As measured, SbTeI (C2/m) has a volume of 34.63 Å³/atom (diffraction). According to rev-vdW-DF2, SbTeI [P21/c] has a volume of 39.2 Å³/atom. According to PBE, Cd7S5Se2 [#160] has a volume of 27.5 Å³/atom.